Q: What does PBEsol give for GeSi4C (No. 156)?
A: The volume is 17 Å³ per atom.

Task: estimate the PBE+D3(BJ) result for aluminium trichloride (No. 12).
Answer: volume 22 Å³ per atom
When it is measured, the volume is 22.09 Å³/atom (diffraction).